Calculated properties

cubic InAs (110) covered by cubic PbF2 (110), fit 2 was studied in r²SCAN+rVV10 with HSE06 band edges, where its valence offset (film less substrate) equals -2.95 eV and its conduction offset (film less substrate) equals 2.19 eV.
Within r²SCAN+rVV10 with HSE06 band edges, orthorhombic Ca2SnO4 (010) covered by trigonal La2O3 (0001) is found to have a valence offset (film less substrate) of 0.188 eV and a conduction offset (film less substrate) of 0.987 eV.
Within r²SCAN+rVV10, Pm-3m Ni3Si(100) on Pm-3m SrTiO3(100) (remark: this method failed a lab check: work of separation) is found to have a work of separation of 2.38 J/m².
tetragonal HfO2 (101) covered by trigonal MgCl2 (0001) was studied in r²SCAN+rVV10 with HSE06 band edges, where its valence offset (film less substrate) equals -1.25 eV and its conduction offset (film less substrate) equals -0.552 eV.
Within r²SCAN+rVV10, monolayer WSSe stacked on monolayer MoS2 is found to have a binding energy of 17.9 meV/Å², a spacing of 3.50 Å and an interface dipole of -0.0769 eV.
Within r²SCAN, HNNbTi (space group P3m1, no. 156) is found to have a volume of 10 Å³ per atom.
a film of trigonal MgCl2 (0001) on trigonal CaZn2P2 (0001) was studied in r²SCAN+rVV10, where its work of separation equals 0.236 J/m², its shortest distance across equals 3.16 Å and its interface dipole equals -0.352 eV.
monoclinic Ca3WO6 (001) covered by orthorhombic BaSiO3 (001) was studied in r²SCAN+rVV10 with HSE06 band edges, where its valence offset (film less substrate) equals -0.485 eV and its conduction offset (film less substrate) equals 1.36 eV.
Within r²SCAN+rVV10 with HSE06 band edges, P63/mmc BN(0001) on Cmce Bi2TeO6(111) is found to have a valence offset (film less substrate) of 1.26 eV and a conduction offset (film less substrate) of 3.81 eV.
a film of rhombohedral PtCoO2 (0001) on cubic SrTe (100) was studied in r²SCAN+rVV10, where its shortest distance across equals 2.59 Å and its interface dipole equals 2.48 eV.
Within r²SCAN+rVV10 with HSE06 band edges, Fe (110) deposited on Y2SiO5 (−111) is found to have an electron barrier of 2.72 eV.
a film of cubic Ag (111) on rhombohedral GaF3 (0001), fit 2 was studied in r²SCAN+rVV10, where its shortest distance across equals 2.28 Å and its interface dipole equals -2.77 eV.
a film of cubic ScN (100) on orthorhombic MgSiN2 (010) was studied in r²SCAN+rVV10, where its work of separation equals 1.22 J/m², its shortest distance across equals 1.80 Å and its interface dipole equals -0.752 eV.
InxAl1−xAs (x = 0.75)/InxGa1−xSb (x = 0.0625), pseudomorphic on In0.75Al0.25As(110) was studied in HSE06 + spin-orbit coupling, where its electron barrier from the first layer into the second equals 0.572 eV, its hole barrier from the first layer into the second equals -0.918 eV, its calculated first layer's gap equals 0.848 eV and its calculated second layer's gap equals 0.502 eV.
Within r²SCAN+rVV10, a film of rhombohedral Bi3Se4 (0001) on rhombohedral Al2O3 (0001) is found to have a shortest distance across of 2.59 Å and an interface dipole of -1.21 eV.
AlBr3Mg3Te3 (space group R3, no. 146) was studied in r²SCAN+rVV10, where its density equals 3.59 g/cm³ and its cohesive energy equals 3.19 eV/atom.
monolayer PtTeS stacked on monolayer MoTe2 was studied in r²SCAN+rVV10 with HSE06 band edges (remark: unreliable, as it has next to no gap), where its electron barrier from the lower sheet into the upper equals -1.16 eV.
cubic RbCaF3 (100) covered by cubic NaF (100) was studied in r²SCAN+rVV10 with HSE06 band edges, where its valence offset (film less substrate) equals 0.341 eV and its conduction offset (film less substrate) equals 0.460 eV.
In0.75Ga0.25As/In0.3125Al0.6875As0.5P0.5 on InP(001) was studied in HSE06 + spin-orbit coupling, where its electron barrier from the first layer into the second equals 0.787 eV, its hole barrier from the first layer into the second equals 0.439 eV, its calculated first layer's gap equals 0.448 eV and its calculated second layer's gap equals 1.67 eV.
a film of cubic PbTe (100) on trigonal Te (10-10) was studied in r²SCAN+rVV10, where its work of separation equals 0.367 J/m², its shortest distance across equals 3.36 Å and its interface dipole equals -0.0274 eV.
a film of cubic ZrN (100) on orthorhombic LaRh (010) was studied in r²SCAN+rVV10, where its work of separation equals 1.23 J/m², its shortest distance across equals 2.93 Å and its contact potential equals -0.763 eV.
the hexagonal V2AlC (0001)/cubic CdF2 (111) contact was studied in r²SCAN+rVV10 with HSE06 band edges (remark: this method failed a lab check: a barrier's change between two metals on one substrate), where its electron barrier equals 0.223 eV and its hole barrier equals 5.00 eV.
Within r²SCAN+rVV10 with HSE06 band edges, monoclinic GdTaO4 (010) covered by cubic ZnS (110) (remark: 4f levels left out) is found to have a valence offset (film less substrate) of 2.36 eV and a conduction offset (film less substrate) of 0.158 eV.
Within r²SCAN, CuInTe3Ti(100) surface (space group P2_1/m, no. 11) is found to have a surface energy of 0.2 J/m².
Within a learned potential, on a structure that the potential relaxed and DFT didn't, barium orthotitanate (space group P3_1, no. 144) is found to have a volume by a learned potential, on a structure that it relaxed and DFT didn't of 18.98 Å³ per atom, a formation energy by a learned potential, on a structure that it relaxed and DFT didn't of -3.139 eV per atom and an energy above rivals by a learned potential, on a structure that it relaxed and DFT didn't of 184 meV per atom. Measurements on Ba2TiO4 (P21/c) find a volume of 17.65 Å³/atom (diffraction). Measurements on Ba2TiO4 (monoclinic, P21/c) find a formation enthalpy of -2233.4 kJ/mol (298 K).
Within r²SCAN+rVV10 with HSE06 band edges, Nb(110) on ZrO2(110) (polar orthorhombic hafnia structure) is found to have an electron barrier of 1.48 eV.
monolayer MoSSe stacked on monolayer WSe2 was studied in r²SCAN+rVV10 with HSE06 band edges, where its electron barrier from the lower sheet into the upper equals -0.122 eV.
Within r²SCAN+rVV10, 1L-Sb2Te3/Hf (10-10) (remark: the sheet didn't stay whole) is found to have a unrelaxed work of separation of 4.30 J/m², a spacing of 1.64 Å, a work function of the contact of 3.90 eV and a change of vacuum level on adding the sheet of 0.554 eV.
Within r²SCAN, tetragonal germanium dioxide is found to have a shear modulus of 149 GPa and a Young's modulus of 373 GPa. Experimentally, it has a shear modulus of 150.8 GPa (rutile structure, 298 K, isotropic average) and a Young's modulus of 378 GPa (tetragonal).
the hexagonal Ta2AlC (0001)/hexagonal GaN (0001)B contact, fit 3 was studied in r²SCAN+rVV10 with HSE06 band edges (remark: this method failed a lab check: a barrier's change between two metals on one substrate), where its electron barrier equals 0.188 eV and its hole barrier equals 3.01 eV.
amorphous Ca0.6Si0.4O1.02N0.25 on 4H-SiC was studied in dielectric-dependent PBE0 (remark: a learned potential made the glass), where its calculated insulator gap equals 5.28 eV.
Within r²SCAN+rVV10 with HSE06 band edges, Pm-3m SrTiO3(110) on Cmm2 V2MoO8(010) is found to have a valence offset (film less substrate) of -0.166 eV and a conduction offset (film less substrate) of 1.22 eV.